At the DFT-HSE06 level, rock-salt ScN (Fm-3m) (+3% uniaxial strain along [111]) shows an atomic volume of 11.5 A^3/atom. As measured, unstrained ScN (Fm-3m) has a volume of 11.46 Å³/atom (diffraction). According to DFT-PBEsol, Sc2Al (I4/mmm, #139) has an atomic volume of 20.6 A^3/atom.